Computed values

Q: What does r²SCAN+rVV10 give for LiGa2AsSe2 (I-4m2)?
A: The bulk modulus B is 50 GPa.

Task: estimate the GGA-PBEsol result for Ir₄Mg₇La₃ (C2/m, #12).
Answer: average volume per atom 21.1 A^3/atom

Q: What does band alignment in G0W0 (on r²SCAN's bands) give for a Cd₅OS₄(100) slab (I-4m2, #119)?
A: The quasiparticle ionisation energy (IE) from G_0W_0 is 7.12 eV and the G0W0 electron affinity of the most stable surface is 5.18 eV.

Task: estimate the a Pourbaix diagram (r²SCAN, with tabulated energies of ions and oxides) result for hexagonal La₂O₃ (pH: 7).
Answer: energy above the Pourbaix hull at pH = 7 and E = 1.23 V 0.43 eV/atom, dissolved plus gaseous atom fraction on an O- and H-free basis (pH = 7, E = 1.23 V) 100 % and Pilling–Bedworth ratio for the O-containing solids formed at pH 7 and 1.23 V 0.0

Task: estimate the r²SCAN+rVV10 result for an AgYbS₂(211) slab (I4₁/amd, #141).
Answer: surface formation energy 0.91 J/m²

Q: What does r²SCAN+rVV10 give for Ga3AsTeSe2 (Cm)?
A: The computed smallest valence-to-conduction band separation at the same k-point is 0.81 eV.

Task: estimate the r2SCAN meta-GGA result for a dilute Au impurity in Ti₈CN₄ (P-4m2, #115).
Answer: enthalpy of dissolution per Au atom 2.15 eV, gold solution energy E_sol at saturation 3.09 eV and volume change per Au solute atom 4.6 Å3

Task: estimate the r²SCAN+rVV10 result for ZnHo₂Sb₄ (P-4m2, #115).
Answer: bulk modulus B 68 GPa